r2SCAN gives cubic DyTl₃ [No. 221] a V/N of 26 Å³/atom.
r2SCAN+rVV10 gives monoclinic YZrTe₃ [No. 12] a V/N of 31 Å³/atom.
r2SCAN predicts that triclinic Pd₁₃As₂ [No. 2] has a V/N of 15 Å³/atom.
r2SCAN predicts that tetragonal Cs₃HfF₈ [No. 121] has a V/N of 20 Å³/atom.
r2SCAN predicts that tetragonal V₂WRu [No. 123] has a V/N of 14 Å³/atom.
r2SCAN predicts that rhombohedral Li₄PaHf₃S₈ [No. 166] has a V/N of 18 Å³/atom.
r2SCAN predicts that orthorhombic Li₃AsSe₄ [No. 31] has a V/N of 24 Å³/atom.
r2SCAN gives orthorhombic LaNi₅In₇ [No. 44] a V/N of 18 Å³/atom.
r2SCAN+rVV10 predicts that C7H12N2O2 [P-1] has a V/N of 8 Å³/atom. Experiment gives it a volume of 8.29 Å³/atom (100 K, diffraction).
r2SCAN+rVV10 predicts that LiInPaCl6 [P-31c] has a V/N of 30 Å³/atom.
r2SCAN gives NaP4N7 [Pmn21] a V/N of 12 Å³/atom.
r2SCAN predicts that orthorhombic Y₂Fe₂Rh₃B₄ [No. 69] has a V/N of 13 Å³/atom.